compound; space group; system; functional; result
B19 IrW; -; (001) surface; RPBE; DFT-RPBE adsorption energy E_ad of molecularly adsorbed N2 -0.09 eV
La4K5Si4O16F; I-4; -; PBEsol ΔSCF, scaled to measurement; estimated position of the lowest-energy 4f–5d absorption of trivalent cerium 3.89 eV